Simulation summary

FeF4 (Cmmm), +0.75% uniaxial strain along [100]
functional: DFT (LDA)
remark: not the ground state
magnetization M: 0.0 Bohr magnetons per atom

Al3P2As (P-4m2)
functional: PET-OMat-S (machine-learned potential)
VRH shear modulus G: 44.01 GPa
E_VRH: 110.8 GPa
stiffness matrix element C11: 144.4 GPa
stiffness matrix element C12: 29.88 GPa
stiffness matrix element C13: 56.52 GPa
stiffness matrix element C33: 116.6 GPa

PbLu2O4 (Cmcm)
functional: hybrid DFT (HSE06)
crystal density: 10.08 g cm⁻³
mean nearest-neighbour (NN) spacing: 2.242 angstrom
lattice parameter a: 3.339 angstrom
length of lattice vector b: 10.97 angstrom
c-axis lattice parameter: 11.18 angstrom
average nearest-neighbor distance around Pb (CN = 6): 2.650 angstrom

CsNdS2 (P6_3/mmc)
functional: Hartree-Fock
largest local magnetic moment (spin contribution): 3.012 Bohr magnetons

kesterite Cu2ZnSnSe4 (I-4)
functional: DFT-PBEsol
lowest zone-centre optic mode frequency (negative when imaginary): 58.89 cm^-1
mean κ_lat (T = 300 K): 7.516 W m⁻¹ K⁻¹
lattice thermal conductivity perpendicular to the c axis at 300 K: 7.551 W m⁻¹ K⁻¹
c-axis component of the lattice thermal conductivity tensor at 300 K: 7.448 W m⁻¹ K⁻¹
mean phonon thermal conductivity κ_ph at 300 K, excluding phonon-isotope scattering: 7.620 W m⁻¹ K⁻¹
experiment: thermal conductivity 3.2 W/(m K), thermal conductivity 3.3 W/(m K) (300 K)

A15 Nb3Ir
functional: PBEsol+DMFT
maximum PM-phase persistent d-shell moment: 0.083 Bohr magnetons
largest instantaneous d-shell magnetic moment: 1.720 Bohr magnetons
mass enhancement m*/m: 1.088

MoRh3Al2 (P4/mmm)
functional: DFT (r2SCAN)
volume per atom: 14 Å^3/atom

Sb2SSeTe (P2_1/m), (010) biaxial strain, ε_∥ = +3%, ε_⊥ = 0
functional: evGW@r²SCAN
theoretical direct gap E_g,dir: 0.906 eV

In2AlGaAs2Sb2 (Pm), +3% isotropic strain within the (001) plane
functional: GAM
remark: without LO-TO splitting
highest phonon wavenumber at q = 0 (without LO–TO splitting): 286 cm^-1

CdSe (P3121)
functional: DFT (LDA)
remark: doubtful: the result may owe much to the strain of another method's geometry
D(E) averaged from about 0.2 eV below to about 0.2 eV above E_F: 0.019 states/eV per atom

Na2CdSnS4 (I-4)
functional: DFT (r2SCAN)
lowest zone-centre optic mode frequency (negative when imaginary): 73.08 cm^-1
ε_∞ (isotropic average): 4.150
polarization-averaged long-wavelength refractive index: 2.037
refractive index difference n_e − n_o: 0.033

CaAg3Ga (I4mm)
functional: r²SCAN+SOC
theoretical band-gap energy: 0.0 eV

NaLiGeF6 (P312)
functional: AK13
theoretical band-gap energy: 8.5 eV

AlIn2N3 (Imm2)
functional: DFT-PBEsol
volume per atom: 14 Å^3/atom

Ga2Al3As4N (R3m)
functional: DFT (r2SCAN)
volume per atom: 20 Å^3/atom

Cd2Hg3STe4 (R3m)
functional: PET-MAD-S 1.6+D3(BJ) (machine-learned potential)
remark: without LO-TO splitting
highest phonon wavenumber at q = 0 (without LO–TO splitting): 263 cm^-1